1. H₂O in C222₁: rev-vdW-DF2 heat of formation -1.02 eV per atom; vs lab value: H2O (ice I (hexagonal), P63/mmc): formation enthalpy -292.72 kJ/mol, or -1.0113 eV/atom (273 K)
2. Co₂FeNi in P4/mmm: PET-OMat-S (machine-learned potential) (remark: without LO-TO splitting) highest phonon wavenumber at q = 0 (without LO–TO splitting) 275 1/cm
3. In3Ga2AsSb4 in R3m, -1.6% biaxial strain in the (0001) plane: PBEsol electronic density of states near the Fermi level (within about 0.2 eV) 0.074 states/eV per atom, strain energy 4.893 meV/atom, mean biaxial stress (tension positive) -1.568 GPa
4. ordered Ga₀.₅Al₀.₅P₀.₇₅As₀.₂₅ in Amm2: PBEsol+D3(BJ) directional harmonic mean hole mass ⟨1/mh*⟩⁻¹ 0.245 m_0
5. In7P5As2 in Imm2, Imm2 order with 29% unlike pairs: PBEsol heat of formation -0.20 eV per atom
6. C₃Hf₈N₃ in C2/m: PET-OMAD-S (machine-learned potential) bulk modulus 205 GPa
7. NbRu2Al in Fm-3m, at 3 GPa: PBEsol electronic density of states near the Fermi level (within about 0.2 eV) 0.082 states/eV per atom, direction-averaged ωp 1.654 eV, directionally averaged resistivity–mean free path product 78.75 10⁻¹⁶ Ω m²
8. Ba₂FeNbO₆ in P4/mmm, +1.6% biaxial strain in (110), no Poisson relaxation: AM05 magnetic moment per atom 0.42 μB per atom
9. BaBi₂Te₄, sheet, fixed PbBi₂Te₄ cell: HSE03 theoretical Eg^dir 1.868 eV
10. Pt: LDA elastic stiffness c44 91.06 GPa, νH 0.388, polycrystalline P-wave velocity 4.328 km s⁻¹, speed of sound (shear waves, polycrystal) 1.854 km s⁻¹, elastic Debye temperature θD 254.5 K; vs lab value: C44 76.5 GPa (fcc), Poisson's ratio 0.377 (293 K), longitudinal speed of sound 3.96 km/s (polycrystal, 293 K), transverse speed of sound 1.7 km/s, Debye temperature 225 K
11. CdZnSe2 in P3m1: GLLB-SC directional harmonic mean hole mass ⟨1/mh*⟩⁻¹ 0.311 m_0
12. In5GaP6 in P3m1, +1.5% uniaxial strain along [0001]: PBEsol electron effective mass 0.05 m_0
13. BrF₂La₂N in P6̄m2: PET-MAD-S 1.6 (machine-learned potential) average volume per atom 21.0 Å3/atom
14. Ga2TeSe in R3m, +1% biaxial strain in the (0001) plane: HSE06@PBE theoretical energy gap 0.30 eV; vs lab value: GaTe0.5Se0.5 (alloy, monoclinic, C2/m): band gap 1.8 eV (nanostructure, photoluminescence)
15. defect chalcopyrite HgIn₂Se₄: PBE lowest Γ-point phonon frequency excluding acoustic modes (imaginary reported as negative) 43.17 1/cm
16. BrCdSbSn in Pmmn: r2SCAN electronic density of states near the Fermi level (within about 0.2 eV) 0.243 states/eV per atom
17. ordered Hf₀.₂₅Zr₀.₇₅O₂ in Cmmm: r2SCAN average volume per atom 10.9 Å3/atom
18. 3C-CGe: revTPSS (remark: doubtful: it includes the strain energy of another functional's geometry) heat of formation 0.28 eV per atom
19. ordered Sn₀.₅Si₀.₅O₂ in I4₁md, fixed GeSiO₄ cell: PBEsol (remark: without LO-TO splitting) highest phonon wavenumber at q = 0 (without LO–TO splitting) 1055 1/cm
20. Cu₉Ni in P6̄m2, -2% uniaxial deformation along [112̄0]: PBEsol average volume per atom 11.1 Å3/atom
21. wurtzite MgO, +5.4% shear deformation between [11̄00] and [0001]: r2SCAN+D4 (remark: without LO-TO splitting) highest phonon wavenumber at q = 0 (without LO–TO splitting) 546 1/cm; vs lab value: unstrained MgO (rocksalt, Fm-3m): highest zone-centre phonon 396.5 cm⁻¹ (single crystal, 295 K, infrared reflectance)
22. Cs₂MnSnTe₄ in Fddd, +3.6% uniaxial deformation along [010], cell otherwise fixed: PBE mean nearest-neighbor separation 3.087 Å, shortest bond length from Cs to its first coordination sphere 4.009 Å, longest center-to-vertex distance in the Cs coordination polyhedron 4.265 Å
23. MoRe₃S₅Se₃ in Pm: AM05 electronic density of states near the Fermi level (within about 0.4 eV) 0.370 states/eV per atom
24. ordered In₀.₅Al₀.₅P in P4̄m2: MS2 heat of formation -0.47 eV per atom
25. TaSiC2 in P3m1: LDA electronic density of states near the Fermi level (within about 0.2 eV) 0.225 states/eV per atom
26. ordered ZrNCl₀.₅Br₀.₅ in Pmm2, (001) in-plane biaxial strain of +0.8%: PBE+D3(BJ) longest center-to-vertex distance in the N coordination polyhedron 2.152 Å, strain component in the direction normal to (001) -0.780 %
27. cubic PbTiO3 in Pm-3m: PBE ρ 8.082 g/cm³, mean nearest-neighbor separation 2.146 Å, a 3.964 Å, mean distance d_avg of the 6 nearest atoms from the Ti site 1.982 Å; vs lab value: a = 3.97 Å (cubic); PbTiO3 (P4mm): density 7.9 g/cm³ (single crystal)
28. 2H-CuGaO₂, (0001) in-plane biaxial strain of -0.8%: PBE theoretical energy gap 0.80 eV; vs lab value: unstrained CuGaO2 (delafossite): optical gap 3.6 eV (direct absorption edge)
29. Al₂Si₂Sr in P3̄m1, at 1 GPa: r2SCAN theoretical energy gap 0.00 eV
30. Ag₂GeMgS₄ in Ama2: MACE-MPA-0+D3(BJ) (machine-learned potential) bulk modulus 59 GPa
31. ordered MgS₀.₆Se₀.₄ in R3m: PET-MAD-S 1.6+D3(BJ) (machine-learned potential) average volume per atom 23.7 Å3/atom
32. ordered RbCl₀.₅Br₀.₅ in P4/mmm, (001) in-plane biaxial strain of -1.5%: PBEsol relative permittivity εr (electronic contribution, averaged over directions) 2.790, n∞ (orientational average) 1.670, extraordinary minus ordinary refractive index 0.000